Computed values

1. rhombohedral Co₆Nb₄Ta₃ (R3̄m, no. 166): DFT (PBEsol) density of electronic states g(E) within roughly 0.4 eV on either side of the Fermi level 1.025 states/eV per atom
2. cubic Al₄Cu₄La₃ (I4̄3m, no. 217): DFT (PBEsol) density of electronic states g(E) within roughly 0.4 eV on either side of the Fermi level 0.482 states/eV per atom
3. trigonal Sn₂Pd₂Ag₇Sb (P3̄m1, no. 164), under 12 GPa: DFT (PBEsol) density of electronic states g(E) within roughly 0.4 eV on either side of the Fermi level 0.277 states/eV per atom
4. Y2Ru2O7 (Fd-3m), -1.5% uniaxial strain along [001], other dimensions held: DFT (r2SCAN) density of electronic states g(E) within roughly 0.4 eV on either side of the Fermi level 0.240 states/eV per atom, spin polarisation of the electronic states near the Fermi level -93.80 %, maximum local spin moment 1.600 Bohr magnetons, strain-induced change in total energy 3.175 meV atom⁻¹, tension-positive uniaxial stress -5.196 GPa [experimental value: unstrained Y2Ru2O7 (cubic pyrochlore, Fd-3m): ordered moment 1.36 μB (for Ru, neutron powder diffraction)]
5. Ge3Sn8C (P3m1), +1.5% biaxial strain in the (0001) plane: hybrid DFT (HSE06) density of electronic states g(E) within roughly 0.4 eV on either side of the Fermi level 0.097 states/eV per atom
6. Ba3CrN3 (Cmcm): DFT (PBEsol) density of electronic states g(E) within roughly 0.4 eV on either side of the Fermi level 0.494 states/eV per atom
7. tetragonal Au₉MnHf₂ (P4/mmm, no. 123): DFT (PBEsol) (remark: doubtful) density of electronic states g(E) within roughly 0.4 eV on either side of the Fermi level 0.819 states/eV per atom
8. La2FeSn (Pnma): HSE12s density of electronic states g(E) within roughly 0.4 eV on either side of the Fermi level 0.608 states/eV per atom
9. Ti7W6 (R-3m): DFT (r2SCAN) density of electronic states g(E) within roughly 0.4 eV on either side of the Fermi level 1.078 states/eV per atom
10. orthorhombic Al₆Co₅ (Immm, no. 71), +1.6% strain along the [100] axis, no transverse cell relaxation: hybrid DFT (HSE06) density of electronic states g(E) within roughly 0.4 eV on either side of the Fermi level 0.255 states/eV per atom, strain-induced change in total energy 3.398 meV atom⁻¹, tension-positive uniaxial stress 5.560 GPa
11. filled skutterudite Os₄CaSb₁₂ (Im3̄, no. 204): DFT (PBEsol) (remark: doubtful: the average over energy may be far from the value at the Fermi level itself, and can even change the other way) density of electronic states g(E) within roughly 0.4 eV on either side of the Fermi level 0.690 states/eV per atom
12. CoPt3 (Pm-3m), spins tetrahedral: DFT (PBEsol) density of electronic states g(E) within roughly 0.4 eV on either side of the Fermi level 1.511 states/eV per atom, maximum local spin moment 1.928 Bohr magnetons, ΔE with respect to the parallel-spin start 63.41 meV per Co atom [experimental value: CoPt3 (Cu3Au type, Pm-3m): ordered moment 1.64 μB (for Co, atomically ordered)]
13. monoclinic PdCuFe₂Te₈ (C2/m, no. 12): DFT-LDA density of electronic states g(E) within roughly 0.4 eV on either side of the Fermi level 0.753 states/eV per atom, spin polarisation of the electronic states near the Fermi level -5.84 %, maximum local spin moment 0.147 Bohr magnetons
14. monoclinic Bi₃Hg₃Te₅Se (Cm, no. 8): hybrid DFT (HSE06) density of electronic states g(E) within roughly 0.4 eV on either side of the Fermi level 0.275 states/eV per atom
15. C6GeSi5 (P3m1): SOGGA density of electronic states g(E) within roughly 0.4 eV on either side of the Fermi level 0.130 states/eV per atom
16. tetragonal Fe₃N₂ (I4/mmm, no. 139), opposite spins on successive (110) layers: DFT (PBEsol) density of electronic states g(E) within roughly 0.4 eV on either side of the Fermi level 1.060 states/eV per atom, maximum local spin moment 2.007 Bohr magnetons, energy difference E − E(FM start) 54.68 meV per Fe atom